| formula | symmetry | case | method | remark | ω_max(Γ) [cm^-1] | experimental value |
|---|---|---|---|---|---|---|
| hexagonal PbTe (lead monotelluride) | P6₃/mmc | uniaxial ε_[112̄0] = +1.6%, ε_⊥ = 0 | GAM | without LO-TO splitting | 93 | unstrained PbTe (Fm-3m): highest zone-centre phonon 31.69 cm⁻¹ (300 K, zone-centre TO phonon) |
| hexagonal LaCsTe₂ | P6₃/mmc | - | PET-MAD-S 1.6 (machine-learned potential) | without LO-TO splitting | 135 | - |
| monoclinic MoTa₄Ti | C2/m | - | EAM (force field) | without LO-TO splitting | 240 | - |
| SrCa2Ga4 | Immm | +3.6% biaxial strain in the (001) plane, other dimensions held | r²SCAN | doubtful: the k-mesh, or the interpolation on it, may be too coarse; without LO-TO splitting | 195 | - |